Calculated properties

DFT (r2SCAN) gives LaMoSiH (P4/nmm) a V/N of 17.6 Å³ per atom.
DFT (PBEsol) gives monoclinic Zn2RaLi2O4 (C2/m) a V/N of 12.2 Å³ per atom.
DFT (r2SCAN) gives cubic Fe2MnS4 (Fd-3m) a V/N of 18.3 Å³ per atom.
DFT (r2SCAN) gives cubic PbMgCa (F-43m) a V/N of 30.9 Å³ per atom.
DFT (r2SCAN) predicts that cubic NiB (nickel monoboride) (P213) has a V/N of 8.0 Å³ per atom. Measurements on NiB (Cmcm) find a volume of 8.02 Å³/atom (diffraction).
DFT (PBE) predicts that orthorhombic YGe3 (Cmcm) has a V/N of 20.9 Å³ per atom.
DFT (PBE) predicts that tetragonal CoEuGe3 (I4mm) has a V/N of 18.5 Å³ per atom.
DFT (r2SCAN) gives LuSc3O6 (R3) a V/N of 12.1 Å³ per atom.
r2SCAN+D4 predicts that triclinic C3H4N2I (P-1) has a V/N of 13.7 Å³ per atom.
r2SCAN+rVV10 predicts that SrGeO2(OH)2 (Cc) has a V/N of 11.4 Å³ per atom.
r2SCAN+U gives BaFe2Si2O8 (P-3) a V/N of 15.6 Å³ per atom.
r2SCAN+rVV10 predicts that cubic Ni9Mn4Ge3 (Pm-3m) has a V/N of 11.7 Å³ per atom.
r2SCAN+U predicts that tetragonal FeClF2 (P42/mnm) has a V/N of 15.2 Å³ per atom.
DFT (PBE) gives orthorhombic Ag2Sr (Imma) a V/N of 26.3 Å³ per atom. Experiment gives it a volume of 25.57 Å³/atom (diffraction).
DFT (r2SCAN) gives orthorhombic GaTlO2 (Cmce) a V/N of 17.8 Å³ per atom.
DFT (PBE) predicts that tetragonal PtLiCs (P4/nmm) has a V/N of 28.1 Å³ per atom.
DFT (PBE) predicts that tetragonal Pd5Rh2Ru (P4/mmm) has a V/N of 14.8 Å³ per atom.
DFT (PBE) gives monoclinic Fe2RbCl7 (P21) a V/N of 37.0 Å³ per atom.
r2SCAN+U predicts that monoclinic BiMnO3 (bismuth manganite) (C2/c) has a V/N of 12.3 Å³ per atom.
DFT (r2SCAN) predicts that alpha-BiBO has a V/N of 12.6 Å³ per atom. As measured, it has a volume of 11.13 Å³/atom (diffraction).
r2SCAN+rVV10 gives orthorhombic CuRbO2 (Pmmm) a V/N of 15.3 Å³ per atom. Measurements on CuRbO2 (Cmcm) find a volume of 19.50 Å³/atom (diffraction).
DFT (r2SCAN) gives monoclinic MgTe2 (magnesium ditelluride) (P21/c) a V/N of 29.9 Å³ per atom. When MgTe2 (Pa-3) is measured, the volume is 28.89 Å³/atom (diffraction).
r2SCAN+rVV10 predicts that orthorhombic PdCs2I5Br (Fmm2) has a V/N of 39.0 Å³ per atom.
DFT (r2SCAN) predicts that monoclinic Th3PbO7 (P21/m) has a V/N of 15.9 Å³ per atom.